Benchmark for C2H5N5 (P31)

Volume: calculated: r2SCAN+rVV10 8.46 Å³/atom | expt.: 8.86 Å³/atom (294 K, diffraction)